{"formula": "SrYAg₂", "sg": "P4/mmm, No. 123", "case": "same cell size and shape as SrCaAg₂", "xc": "r2SCAN", "ρ0 × λ (∥ c) [10⁻¹⁶ Ω m²]": 12.95}
{"formula": "In3AlP2Sb2", "sg": "Cmm2", "xc": "GW (G0W0@HSE06)", "calculated Eg [eV]": 0.77}
{"formula": "In", "sg": "I4/mmm", "case": "-0.8% uniaxial strain along [110]", "xc": "vdW-DF2", "density of states N(E) averaged over approximately EF ± 0.2 eV [states/eV per atom]": 0.662, "average electron speed at the Fermi level [10⁵ m/s]": 10.64, "direction-averaged ωp [eV]": 7.938, "ρ0λ averaged over transport directions [10⁻¹⁶ Ω m²]": 9.172, "lab value": "unstrained In (I4/mmm): plasma energy = 10.9 eV (unrestricted Drude plus two-Lorentz fit)"}
{"formula": "W₂VSi₆", "sg": "Fmmm, No. 69", "xc": "PET-OMAD-S (machine-learned potential)", "remark": "without LO-TO splitting", "highest phonon wavenumber at q = 0 (without LO–TO splitting) [cm-1]": 433}
{"formula": "TiCo4Ag3", "sg": "I4/mmm", "xc": "PBEsol", "remark": "doubtful", "V/N [Å³/atom]": 13.3}
{"formula": "InSnI₃", "sg": "C2/m, No. 12", "xc": "BEEF-vdW", "V/N [Å³/atom]": 45.3}
{"formula": "BaSr₃Te₄", "sg": "P4/mmm, No. 123", "xc": "rev-vdW-DF2", "θD from elastic constants [K]": 209.8}
{"formula": "AgCuGa2", "sg": "I4/mmm", "xc": "r2SCAN", "ab-plane ρ × λ [10⁻¹⁶ Ω m²]": 6.843, "ρ0 × λ (∥ c) [10⁻¹⁶ Ω m²]": 8.526}
{"formula": "Fe₅S₄", "sg": "I4/m, No. 87", "xc": "r²SCAN+rVV10", "V/N [Å³/atom]": 14.9}
{"formula": "Al₄SbPBi₂", "sg": "I-4, No. 82", "xc": "MACE-MPA-0 (machine-learned potential)", "bulk modulus B0 [GPa]": 53}
{"formula": "MgLaCuP₂", "sg": "P3m1, No. 156", "xc": "PET-MAD-S 1.6 (machine-learned potential)", "frequency of the lowest Γ-point optical mode (negative values denote imaginary frequencies) [cm-1]": 94.60}
{"formula": "hexagonal Sb₂Te", "sg": "P-3m1, No. 164", "case": "uniaxial strain ε = +1.6% along [1-100]", "xc": "r²SCAN+D3(BJ)", "density of states N(E) averaged over approximately EF ± 0.2 eV [states/eV per atom]": 0.069, "strain energy [meV atom⁻¹]": 1.300, "axial stress under uniaxial loading (tensile positive) [GPa]": 0.846}